Computed values

In experiments on BaTeO3 (P21/m), the band gap is 3.7 eV (powder, diffuse reflectance). BaTeO3 [P21/m] was studied in GW (G0W0@r2SCAN), where its calculated band gap Eg equals 4.9 eV. Within r2SCAN meta-GGA, rhombohedral Al4Mg3 [R-3m] is found to have a calculated band gap Eg of 0.0 eV. Within HSE06 hybrid DFT, triclinic K2PdSe2O8 [P-1] is found to have a calculated band gap Eg of 3.9 eV. trigonal SrCaO2H2Br2 [P3m1] was studied in HSE06 hybrid DFT, where its calculated band gap Eg equals 5.7 eV. Within r2SCAN+rVV10, monoclinic BiPb2CsBr8 [P2/m] is found to have a calculated band gap Eg of 2.6 eV. Within r2SCAN+rVV10, cubic TmLiFr2At6 [Fm-3m] (remark: 4f levels left out) is found to have a calculated band gap Eg of 3.2 eV. Within HSE06 hybrid DFT, monoclinic C13H13NO2S [P21] is found to have a calculated band gap Eg of 3.3 eV. tetragonal GaRh4Y2Si3 [P-4m2] was studied in r2SCAN meta-GGA, where its calculated band gap Eg equals 0.0 eV. Within HSE06 hybrid DFT, rhombohedral Cu3Fr3As2 [R-3m] is found to have a calculated band gap Eg of 1.9 eV. monoclinic Pt2IrLa8C [P2/m] was studied in r2SCAN meta-GGA, where its calculated band gap Eg equals 0.0 eV. Within HSE06 hybrid DFT, orthorhombic MnAgNaBr4 [Imma] is found to have a calculated band gap Eg of 3.6 eV. monoclinic CaNiSiO4·H2O [Cc] was studied in HSE06 hybrid DFT, where its calculated band gap Eg equals 4.6 eV. Within r2SCAN+rVV10, CsNpBr4 [Cmcm] is found to have a calculated band gap Eg of 1.9 eV. Within r2SCAN meta-GGA, monoclinic HoPmNa2S4 [P2/m] (remark: 4f levels left out) is found to have a calculated band gap Eg of 2.6 eV. Within HSE06 hybrid DFT, triclinic C11H9ClN2 [P-1] is found to have a calculated band gap Eg of 3.7 eV. NiGaF6 [R-3] was studied in HSE06 hybrid DFT, where its calculated band gap Eg equals 3.5 eV. ScTeBr [Pmmn] was studied in HSE06 hybrid DFT, where its calculated band gap Eg equals 1.2 eV. triclinic MgSe2O7 [P-1] was studied in HSE06 hybrid DFT, where its calculated band gap Eg equals 5.3 eV. orthorhombic PtIr2 [Immm] was studied in HSE06 hybrid DFT, where its calculated band gap Eg equals 0.0 eV. Within HSE06 hybrid DFT, tetragonal SnAg4F10 [I4/m] is found to have a calculated band gap Eg of 0.3 eV. Within r2SCAN meta-GGA, MnZr4Se8 [C2/m] is found to have a calculated band gap Eg of 0.0 eV. Within HSE06 hybrid DFT, monoclinic OsCd2Na2O6 [C2/m] is found to have a calculated band gap Eg of 1.2 eV. Within HSE06 hybrid DFT, monoclinic Li3WP2O8 [C2/m] is found to have a calculated band gap Eg of 3.6 eV. orthorhombic PbBa3Te4 [Pmmm] was studied in HSE06 hybrid DFT, where its calculated band gap Eg equals 2.2 eV. C13H14N6O6 [P-1] was studied in HSE06 hybrid DFT, where its calculated band gap Eg equals 4.1 eV. Within HSE06 hybrid DFT, tetragonal NiMnBaP2 [I-4m2] is found to have a calculated band gap Eg of 0.0 eV. Within r2SCAN meta-GGA, orthorhombic TiNpAgS4 [Imma] is found to have a calculated band gap Eg of 0.0 eV. Within HSE06 hybrid DFT, rhombohedral Ca3As2 [R-3c] is found to have a calculated band gap Eg of 1.9 eV. cubic InNaRb2H6 [Fm-3m] was studied in HSE06 hybrid DFT, where its calculated band gap Eg equals 2.2 eV. Within HSE06 hybrid DFT, triclinic C7H8N2O3S [P-1] is found to have a calculated band gap Eg of 4.5 eV. Within HSE06 hybrid DFT, monoclinic YTm2Cs3S6 [C2/m] (remark: 4f levels left out) is found to have a calculated band gap Eg of 3.0 eV. cubic Pb3CaCs4F12 [Im-3m] was studied in HSE06 hybrid DFT, where its calculated band gap Eg equals 4.6 eV.